According to BLYP+D3, KAlTe2 [I4/mcm, tetragonal] (+2% biaxial strain in (001), no Poisson relaxation) has a calculated electronic band gap of 1.77 eV. At the optB88-vdW level, Mg3ZnSi4N8 [P1, triclinic] shows a mean atomic volume of 10.8 Å3/atom. According to EAM (force field), Co3Pt2Ni3 [P-4m2, tetragonal] (under biaxial strain of -1.6% in the (001) plane) has a mean atomic volume of 11.5 Å3/atom. At the MACE-MPA-0 (machine-learned potential) level, BaNi2PbSi [I4mm, tetragonal] shows a formation enthalpy of -0.30 eV per atom. According to GGA-PBEsol, ordered Ge0.25Si0.75 [Cm, monoclinic] (+0.75% strain applied along the [100] axis) has a longest Si–neighbour distance in the first coordination sphere of 2.424 Å and an average Poisson strain of -0.162 %. At the PBE+D3(BJ) level, 1T-HfS2 [P-3m1, trigonal] (under biaxial strain of -1.5% in the (0001) plane) (remark: without LO-TO splitting) shows an ω_max(Γ) of 342 cm⁻¹. Experimentally, unstrained HfS2 (P-3m1) has a highest zone-centre phonon of 338 cm⁻¹ (Raman at room temperature). At the GGA-PBEsol level, Bi3Se4Br [C2/m, monoclinic] (+0.8% strain applied along the [010] axis) shows an E_strain of 0.333 meV/atom and a longitudinal stress in uniaxial tension (+) or compression (−) of 0.491 GPa. At the SevenNet-0 (machine-learned potential) level, ordered Ge0.5Si0.5O2 [C2221, orthorhombic] shows a mean atomic volume of 16.1 Å3/atom. According to MEAM (force field), CoAl3 [P4/mmm, tetragonal] (under biaxial strain of +2.4% in the (001) plane) has a frequency of the lowest Γ-point optical mode (negative values denote imaginary frequencies) of 126.2 cm⁻¹. At the PBE+D3(BJ) level, Ta3WS8 [Imm2, orthorhombic] shows a N(E) within ~0.4 eV of EF of 0.502 states/eV per atom. At the GGA-PBE level, Li2BiAsO6 [R3] (remark: doubtful) shows a reciprocal of the direction-averaged inverse hole effective mass of 3.259 m_e. According to PET-OMat-S (machine-learned potential), Fe9Pt2Co [P4/mmm, tetragonal] has an elastic constant C44 of 108.2 GPa, a Poisson's ratio (Voigt–Reuss–Hill average) of 0.336, a polycrystalline longitudinal sound velocity of 4.863 km s⁻¹, a transverse wave speed cT in a polycrystalline solid of 2.417 km s⁻¹ and a Debye temperature (elastic) of 347.1 K.